Simulation summary

Ti2ZrN3 in I4/mmm, uniaxial strain ∥ [110]: -0.75%; PBEsol; density of states within about 0.2 eV of the Fermi level 0.382 states/eV per atom; energy relative to the unstrained cell 0.987 meV/atom; uniaxial stress, positive in tension -4.104 GPa
Co4RuNi in P-6m2; MS-B86bl; density of states within about 0.2 eV of the Fermi level 0.786 states/eV per atom; spin polarisation near the Fermi level -37.27 %; largest spin moment on one atom 1.840 μB
ordered AlZrSe1.5S1.5 in Pm, constrained to the Sc2Zr2Se3S3 lattice; HSE06; density of states within about 0.2 eV of the Fermi level 0.233 states/eV per atom
Co7Ge in Pmm2; AM05; density of states within about 0.2 eV of the Fermi level 1.193 states/eV per atom; spin polarisation near the Fermi level -62.61 %; largest spin moment on one atom 1.600 μB
Bi2RuTiO6 in C2/m; TPSS; density of states within about 0.2 eV of the Fermi level 0.359 states/eV per atom
GaInNSb in P3m1, at 3 gigapascals; PBEsol; density of states within about 0.2 eV of the Fermi level 0.295 states/eV per atom
Li3SbS4 in I4/mmm; r2SCAN+D4 (remark: doubtful: the average over energy may be far from the value at the Fermi level itself, and can even change the other way); density of states within about 0.2 eV of the Fermi level 0.476 states/eV per atom
Pd2Co3 in P-3m1; PBEsol; density of states within about 0.2 eV of the Fermi level 1.010 states/eV per atom; spin polarisation near the Fermi level -41.44 %; largest spin moment on one atom 1.794 μB; orbital moment of the most magnetic element 0.089 μB
Ir7Cu in Fm-3m, -1% (001) biaxial strain; r2SCAN+SOC; density of states within about 0.2 eV of the Fermi level 1.140 states/eV per atom
Co3Ag3Mo2 in Amm2, constrained to the Mo2Ru3Co3 lattice; r²SCAN; density of states within about 0.2 eV of the Fermi level 1.012 states/eV per atom
NbTiSi4 in F222, uniaxial strain ∥ [010]: -3.6%; r²SCAN; density of states within about 0.2 eV of the Fermi level 0.244 states/eV per atom; energy relative to the unstrained cell 20.57 meV/atom; uniaxial stress, positive in tension -13.15 GPa
Al3Ni2 in I4/mmm; r²SCAN; density of states within about 0.2 eV of the Fermi level 0.249 states/eV per atom
Fe2RuCrP4 in Pm; PBEsol; density of states within about 0.2 eV of the Fermi level 0.497 states/eV per atom; spin polarisation near the Fermi level -30.51 %; largest spin moment on one atom 0.676 μB
Cu3CS4 in I-42m, +1% uniaxial strain along [001]; HSE06 (remark: doubtful: the average over energy may be far from the value at the Fermi level itself, and can even change the other way); density of states within about 0.2 eV of the Fermi level 0.571 states/eV per atom
GaPtLaSi in Cmcm; PBEsol; density of states within about 0.2 eV of the Fermi level 0.446 states/eV per atom; shear modulus (Hill average) 56.08 GPa; Young's modulus (Hill average) 144.1 GPa; Poisson's ratio (Hill average) 0.284; longitudinal speed of sound in a polycrystal 4.565 km/s; transverse speed of sound in a polycrystal 2.506 km/s
NbFeGa5 in P4/mmm; WC; density of states within about 0.2 eV of the Fermi level 0.505 states/eV per atom
AlIr2B in Cmcm; MS1; density of states within about 0.2 eV of the Fermi level 0.256 states/eV per atom
Ga4Ba3Si2 in C2/m; vdW-DF; density of states within about 0.2 eV of the Fermi level 0.445 states/eV per atom
CuY in Cmcm; r²SCAN; density of states within about 0.2 eV of the Fermi level 0.780 states/eV per atom; mean Fermi velocity 3.426 10⁵ m/s; shear modulus (Hill average) 16.02 GPa; Young's modulus (Hill average) 44.68 GPa; Poisson's ratio (Hill average) 0.394; longitudinal speed of sound in a polycrystal 3.953 km/s [observed: CuY (Pm-3m): Poisson's ratio 0.3 (from measured elastic constants)]
alpha-NiS in P63/mmc, -2.25% biaxial strain in the (0001) plane; LDA; density of states within about 0.2 eV of the Fermi level 0.631 states/eV per atom; energy relative to the unstrained cell 10.68 meV/atom; mean in-plane stress, positive in tension -6.191 GPa
GaAl2N2As in I4mm; r²SCAN; density of states within about 0.2 eV of the Fermi level 0.183 states/eV per atom
SnAuCu2 in P4/mmm; WC; density of states within about 0.2 eV of the Fermi level 0.304 states/eV per atom; mean Fermi velocity 10.43 10⁵ m/s
W7Ta in C2/m, uniaxial strain ∥ [100]: +1.6%; SCAN; density of states within about 0.2 eV of the Fermi level 0.375 states/eV per atom
Sn3Cr in I4/mmm; r2SCAN+rVV10; density of states within about 0.2 eV of the Fermi level 0.462 states/eV per atom; spin polarisation near the Fermi level 12.33 %; largest spin moment on one atom 4.324 μB
GaCuAu2 in P4/mmm, constrained to the Pt2CuGa lattice; PBEsol; density of states within about 0.2 eV of the Fermi level 0.290 states/eV per atom; mean Fermi velocity 10.69 10⁵ m/s
WGe2 in I4/mmm, +2.4% biaxial strain in the (110) plane, other dimensions held; r²SCAN; density of states within about 0.2 eV of the Fermi level 0.258 states/eV per atom; mean Fermi velocity 4.507 10⁵ m/s; energy relative to the unstrained cell 24.96 meV/atom; mean in-plane stress, positive in tension 10.26 GPa
A-site-ordered Mn2NdBaO6; LDA+U+SOC; density of states within about 0.2 eV of the Fermi level 0.222 states/eV per atom; largest spin moment on one atom 2.923 μB
NiPt in Amm2; PBEsol; density of states within about 0.2 eV of the Fermi level 1.663 states/eV per atom; spin polarisation near the Fermi level -63.19 %; largest spin moment on one atom 0.789 μB [observed: Ni0.5Pt0.5 (alloy, Fm-3m): ordered moment 0.28 μB (for Ni, magnetic diffuse neutron scattering)]
Ga2Ni4LuLa in P-6m2; r²SCAN; density of states within about 0.2 eV of the Fermi level 0.559 states/eV per atom; shear modulus (Hill average) 36.92 GPa; Young's modulus (Hill average) 98.33 GPa; elastic constant C11 191.1 GPa; elastic constant C12 91.79 GPa; elastic constant C13 57.06 GPa
Ti4PbZnN2 in P-6m2, +0.8% (0001) biaxial strain; r²SCAN; density of states within about 0.2 eV of the Fermi level 0.578 states/eV per atom; energy relative to the unstrained cell 1.251 meV/atom; mean in-plane stress, positive in tension 1.779 GPa
ordered TiGa0.75Al0.25 in Pmm2; r2SCAN+SOC; density of states within about 0.2 eV of the Fermi level 0.702 states/eV per atom
Sn2Ni3Co in P-3m1, -1.2% (0001) biaxial strain; r2SCAN+rVV10; density of states within about 0.2 eV of the Fermi level 0.645 states/eV per atom